DFT-r2SCAN run on MnP-type tungsten monophosphide [Pnma], uniaxial strain ε = +1% along [100] finished: DOS within ~0.2 eV of EF = 0.381 states/eV per atom
DFT-PBEsol run on hexagonal Ba2Cu2PSb [P-6m2] finished: DOS within ~0.2 eV of EF = 0.222 states/eV per atom
DFT-PBE run on pyrite-type palladium diantimonide finished: V/N = 23.6 Å³ per atom [experiment: volume 22.45 Å³/atom (diffraction)]
DFT (LDA) run on Pb3SnS4 [P4/mmm] finished: V/N = 24.1 Å³ per atom
DFT-PBEsol run on orthorhombic AgCuO4 [Amm2] finished: V/N = 10.4 Å³ per atom
MACE-MPA-0 (machine-learned potential) run on Cr3WSb4 [P2/m] (remark: doubtful: it relaxed to a cell whose proportions differ from the given one's by over 8%; without LO-TO splitting) finished: maximum zone-center phonon frequency (no LO-TO splitting) = 206 cm-1
MS2 run on trigonal Ge2Si3C3Sn2 [P3m1] (remark: doubtful: it includes the strain energy of another functional's geometry) finished: formation energy from the elements = 0.50 eV per atom
DFT-PBE run on orthorhombic Sr2Pt5Cd5 [Amm2] (remark: doubtful: it includes the strain energy of another functional's geometry) finished: formation energy from the elements = -0.44 eV per atom
PET-OMAD-S (machine-learned potential) run on rhombohedral GaAlP2 [R3m], (0001) in-plane biaxial strain of +3.6% finished: V/N = 21.4 Å³ per atom
DFT-PBEsol run on Cu2CdSnTe4 [I-42m], +2.4% biaxial strain in the (001) plane finished: unit-cell parameter a = 6.339 Å, c = 11.87 Å, density = 6.048 g/cc, average nearest-neighbour interatomic distance = 2.633 Å, shortest bond length from Cd to its first coordination sphere = 2.826 Å, largest Cd–ligand distance in the first coordination shell = 2.826 Å [experiment: unstrained Cu2CdSnTe4 (tetragonal, I-42m): a = 6.196 Å, density 6.1318 g/cm³ (calculated from lattice parameters, X-ray diffraction)]
HSE06@PBE run on 3C-germanium carbide, (001) in-plane biaxial strain of -1% finished: computed lowest direct bandgap = 4.678 eV
HSE06@PBE run on WSe3 [P4/mbm], -0.75% biaxial strain in the (001) plane finished: computed band gap = 0.83 eV
rigid-ion Morse (force field) run on cubic Mg3ZnO4 [Pm-3m] finished: V/N = 9.4 Å³ per atom
MACE-MPA-0 (machine-learned potential) run on rhombohedral FePdNi2 [R3m] finished: bulk elastic modulus = 184 GPa
DFT-PBEsol run on Ga2In3AlN6 [Amm2] finished: unit-cell parameter a = 4.457 Å, unit-cell parameter b = 4.468 Å, c = 13.19 Å, density = 7.521 g/cc, average nearest-neighbour interatomic distance = 2.106 Å
DFT-PBE run on WRuP2 [Pmn21], +4.5% shear strain between [100] and [001] finished: DOS within ~0.2 eV of EF = 0.614 states/eV per atom
SevenNet-l3i5 (machine-learned potential) run on β-copper monochloride, (0001)-plane biaxial strain: +1%, cell clamped out of plane finished: lowest ω_opt(Γ) (< 0 if imaginary) = 33.10 cm-1
DFT-PBE run on ZrSSe, 2D sheet finished: average nearest-neighbour interatomic distance = 2.613 Å, thickness d from the bottommost to the topmost atom = 3.248 Å, unit-cell parameter a = 3.736 Å, unit-cell parameter b = 6.461 Å, average Zr-site bond length (6 nearest neighbors) = 2.636 Å
MACE-MPA-0 (machine-learned potential) run on RuCoNiGe6 [P3m1] (remark: without LO-TO splitting) finished: maximum zone-center phonon frequency (no LO-TO splitting) = 222 cm-1
DFT-PBEsol run on tetragonal AuInSn2 [P4mm], (001) in-plane biaxial strain of +1.5% finished: V/N = 23.3 Å³ per atom
DFT (LDA) run on Ge3Si5 [Cm] (remark: doubtful: it includes the strain energy of another functional's geometry) finished: formation energy from the elements = 0.01 eV per atom
PET-OMat-S (machine-learned potential) run on Sb2AlP3 [P-3m1] finished: G_VRH = 42.71 GPa, VRH-averaged elastic modulus E = 109.2 GPa, C11 = 135.8 GPa, C12 = 48.34 GPa, C13 = 61.15 GPa, C33 = 125.6 GPa
DFT-PBEsol run on hexagonal Pb5As3H [P63/mcm] finished: density = 9.805 g/cc, average nearest-neighbour interatomic distance = 2.912 Å, unit-cell parameter a = 8.802 Å, c = 6.370 Å, average first-shell bond length around the Pb site = 3.234 Å
SCAN run on Ru2Co2NiSi10 [R3m] (remark: doubtful: it includes the strain energy of another functional's geometry) finished: formation energy from the elements = -0.36 eV per atom